Be3Hf2O7 (No. 113) / r²SCAN / net moment: 0.00 μB per atom
RbPbSb (Pnma) / r2SCAN+rVV10 / net moment: 0.00 μB per atom
Ba2La2Mn4O11 (Cmmm) / r2SCAN+U / net moment: 0.00 μB per atom
NiTiO3 (C2) / r2SCAN+U / net moment: 0.00 μB per atom [experiment: NiTiO3 (R-3): saturation moment per atom = 0.446 μB (in a saturating field, 1.5 K, pulsed-field magnetisation)]
Ca2MnCo3Si4 (C222) / r²SCAN / net moment: 0.00 μB per atom
Re3SbTe3 (No. 2) / r2SCAN+rVV10 / net moment: 0.00 μB per atom
Rb3Gd2O5 (No. 6) / r²SCAN / net moment: 0.00 μB per atom
Tl2Hg3Ge2Se8 (No. 16) / r2SCAN+rVV10 / net moment: 0.00 μB per atom
CaPdCl6 (R-3) / r2SCAN+rVV10 / net moment: 0.00 μB per atom
MgSnP2 (No. 33) / r²SCAN / net moment: 0.00 μB per atom
Li3CuTiS4 (No. 186) / r2SCAN+D4 / net moment: 0.00 μB per atom
Ta2MoO8 (Cm) / r²SCAN / net moment: 0.00 μB per atom
BiPd2O4 (P-1) / r²SCAN / net moment: 0.00 μB per atom
Tl2ZnNiF6 (P4/mmm) / r2SCAN+U / net moment: 0.00 μB per atom
LiMnF4 (No. 15) / r2SCAN+U+rVV10 / net moment: 0.00 μB per atom
V4B5C (Cmcm) / r²SCAN / net moment: 0.00 μB per atom